DFT results

With r2SCAN, we obtain for TiPtSi (titanium platinum silicide) [F-43m] an optical anisotropy Δn (ne − no) of 0.000.
With PBE, we obtain for a neutral gallium vacancy defect (Vac_{Ga}) in AlGaAsSb [R3m] (28-atom host supercell) an average displacement of first-nearest-neighbor atoms away from the defect site of -0.350 Å and a max. displacement of host atoms of 0.421 Å.
With revPBE+U, we obtain for WMoO6 (tungsten molybdenum oxide) [P4mm] a calculated maximum bandgap in the neighbourhood of the Fermi energy of 0.382 eV and a calculated occupied-unoccupied gap of 0.382 eV.
Calculations on a neutral Mo-on-Ni antisite in MoPtNi [Imm2] (27-atom cell) with r2SCAN yield a near-Fermi-level density of states (DOS, window half-width ≈ 0.4 eV) of 0.687 states/eV per atom.
Calculations on the (11-20) facet of CuBi intermetallic [P63/mmc] (t_film = 4.3 Å) with PBE+D3 yield a near-Fermi-level density of states (DOS, window half-width ≈ 0.2 eV) of 0.302 states/eV per atom.
Calculations on the (11-20) facet of InVC2 (indium vanadium carbide) [R3m] (t_film = 10.2 Å) with rSCAN yield a valence band maximum below the vacuum level of 4.3 eV.
With vdW-DF-C09, we obtain for the (111) facet of MnCo3 intermetallic [Pm-3m] (t_film = 3.9 Å) (remark: doubtful) a near-Fermi-level density of states (DOS, window half-width ≈ 0.2 eV) of 2.212 states/eV per atom.
With PBE, we obtain for a neutral Sn vacancy in a sheet of Sn2GeSe6 (27-atom cell) (remark: doubtful) a valence band maximum below the vacuum level of 5.4 eV.
Calculations on a neutral indium vacancy defect (Vac_{In}) (site 1 of 2) in Rh2O3(III)-type In2O3 (oxygen-rich, 40 atoms/cell) with PBEsol yield a formation energy of 4.9 eV.
With MACE-MPA-0 (machine-learned potential), we obtain for CoFe [Cmme] a mean atomic volume of 12 Å³ per atom. Experiment gives CoFe (Pm-3m) a volume of 11.66 Å³/atom (diffraction).
With PBEsol, we obtain for LiCuAl10O16 (lithium copper aluminum oxide) [P2/m] an avg. distance from Li to its 6 NNs of 2.042 Å and an avg. distance from Cu to its 6 NNs of 2.128 Å.
With PW91, we obtain for a lutetium substitutional on barium (Lu_{Ba}) in Ba2KAsBr2 [Amm2] (1 of 8 replaced) (remark: doubtful: it includes the strain energy of another functional's geometry) a substitutional energy of 1.7 eV.